First-principles data

tetragonal Bi2CuLu (P4/nmm) was studied in HSE06 hybrid DFT (remark: without LO-TO splitting), where its highest zone-center phonon frequency equals 136 cm⁻¹.
Within DFT (PBEsol), tetragonal Ga2AgNiZn4 (P4/mmm) (remark: without LO-TO splitting) is found to have a highest zone-center phonon frequency of 236 cm⁻¹.
Within DFT (PBEsol), orthorhombic PdAg2O2 (Immm) (-1% biaxial strain in the (010) plane) (remark: without LO-TO splitting) is found to have a highest zone-center phonon frequency of 483 cm⁻¹.
rhombohedral HgPb5SSe5 (R3) was studied in PET-MAD-S 1.6 (machine-learned potential) (remark: without LO-TO splitting), where its highest zone-center phonon frequency equals 184 cm⁻¹.
Within DFT (PBEsol), orthorhombic BiPtSe (Pmn21) (remark: without LO-TO splitting) is found to have a highest zone-center phonon frequency of 191 cm⁻¹.
Within PET-MAD-S 1.6 (machine-learned potential), YInS2 (R-3m) (remark: without LO-TO splitting) is found to have a highest zone-center phonon frequency of 267 cm⁻¹.
Within SevenNet-l3i5 (machine-learned potential), monoclinic In4LiCo2Ti4 (P2/m) (remark: without LO-TO splitting) is found to have a highest zone-center phonon frequency of 450 cm⁻¹.
Within PET-OMAD-S (machine-learned potential), rhombohedral Cd3BeTe3S (R3m) (remark: without LO-TO splitting) is found to have a highest zone-center phonon frequency of 475 cm⁻¹.
monoclinic GaIn2Sb3 (C2/m) was studied in PET-OMat-S (machine-learned potential) (remark: without LO-TO splitting), where its highest zone-center phonon frequency equals 139 cm⁻¹.
Within PET-OMAD-S (machine-learned potential), Sn4HgSe2Te3 (R3m) (remark: without LO-TO splitting) is found to have a highest zone-center phonon frequency of 135 cm⁻¹.
orthorhombic In2NiIr2Ti3Mg (Amm2) was studied in DFT (PBEsol) (remark: without LO-TO splitting), where its highest zone-center phonon frequency equals 353 cm⁻¹.
Tl2NbBr4I2 (I4/mmm) was studied in PET-OMat-S (machine-learned potential) (remark: without LO-TO splitting), where its highest zone-center phonon frequency equals 230 cm⁻¹.
tetragonal MoLu2O6 (I-42m) was studied in PET-OMAD-S (machine-learned potential) (remark: without LO-TO splitting), where its highest zone-center phonon frequency equals 900 cm⁻¹.
Within PET-OMAD-S (machine-learned potential), monoclinic Cd4Pd2Y3 (C2/m) (remark: without LO-TO splitting) is found to have a highest zone-center phonon frequency of 193 cm⁻¹.
Within MACE-MPA-0 (machine-learned potential), orthorhombic GaIn4B2P7 (Imm2) (remark: without LO-TO splitting) is found to have a highest zone-center phonon frequency of 546 cm⁻¹.
Sc2BiS (R-3m) was studied in DFT (PBEsol) (remark: without LO-TO splitting), where its highest zone-center phonon frequency equals 318 cm⁻¹.
monoclinic Pt3ZrGe4 (Pm) was studied in MACE-MPA-0 (machine-learned potential) (remark: without LO-TO splitting), where its highest zone-center phonon frequency equals 218 cm⁻¹.
Within MACE-MPA-0 (machine-learned potential), rhombohedral BiCa2SbO6 (R-3) (remark: without LO-TO splitting) is found to have a highest zone-center phonon frequency of 656 cm⁻¹.
Within PET-MAD-S 1.6 (machine-learned potential), CdPbAs2 (I-42d) (remark: without LO-TO splitting) is found to have a highest zone-center phonon frequency of 200 cm⁻¹.
tetragonal Ta8Nb (I4/mmm) was studied in PET-OMat-S (machine-learned potential) (remark: without LO-TO splitting), where its highest zone-center phonon frequency equals 164 cm⁻¹.
nickeline (nickel arsenide) (P63/mmc) (+1.5% biaxial strain in the (0001) plane) was studied in DFT-LDA (remark: without LO-TO splitting), where its highest zone-center phonon frequency equals 311 cm⁻¹.
Within DFT (PBEsol), Y2Mn2Ga2Si (C2/m) (remark: without LO-TO splitting) is found to have a highest zone-center phonon frequency of 484 cm⁻¹.
Within DFT (PBEsol), In4AlP3Sb2 (I-4m2) (remark: without LO-TO splitting) is found to have a highest zone-center phonon frequency of 338 cm⁻¹.
Within MACE-MPA-0 (machine-learned potential), V3RuNi3Si5 (R3m) (remark: without LO-TO splitting) is found to have a highest zone-center phonon frequency of 312 cm⁻¹.
rhombohedral Ga2In5N7 (R3m) was studied in MACE-MPA-0 (machine-learned potential) (remark: without LO-TO splitting), where its highest zone-center phonon frequency equals 634 cm⁻¹.
Within MACE-MPA-0+D3(BJ) (machine-learned potential), rhombohedral PtN2O2 (R-3m) (remark: doubtful: it relaxed to a cell whose proportions differ from the given one's by over 8%; without LO-TO splitting) is found to have a highest zone-center phonon frequency of 2485 cm⁻¹.
Ba2FePtO6 (Fm-3m) was studied in SevenNet-0 (machine-learned potential) (remark: without LO-TO splitting), where its highest zone-center phonon frequency equals 620 cm⁻¹.
Within DFT (PBEsol), double perovskite ZnUBa2O6 (+4.5% biaxial strain in the (001) plane, other dimensions held) (remark: without LO-TO splitting) is found to have a highest zone-center phonon frequency of 682 cm⁻¹. Experiment gives unstrained ZnUBa2O6 (Fm-3m) a highest zone-centre phonon of 762 cm⁻¹ (powder, Raman).
Within PET-OMat-S (machine-learned potential), orthorhombic Bi2CdBa2 (Cmc21) (remark: without LO-TO splitting) is found to have a highest zone-center phonon frequency of 107 cm⁻¹.
Within PET-OMat-S (machine-learned potential), orthorhombic In2CdPd3Y3 (Amm2) (remark: without LO-TO splitting) is found to have a highest zone-center phonon frequency of 163 cm⁻¹.
triclinic C32H34N2O2S2 (P-1) (at 1.5 GPa) was studied in HSE06+D3(BJ) (remark: doubtful: the cell isn't fully relaxed; without LO-TO splitting), where its highest zone-center phonon frequency equals 3264 cm⁻¹.
monoclinic CdLi2GeSe3Te (Cm) was studied in PET-MAD-S 1.6 (machine-learned potential) (remark: without LO-TO splitting), where its highest zone-center phonon frequency equals 358 cm⁻¹.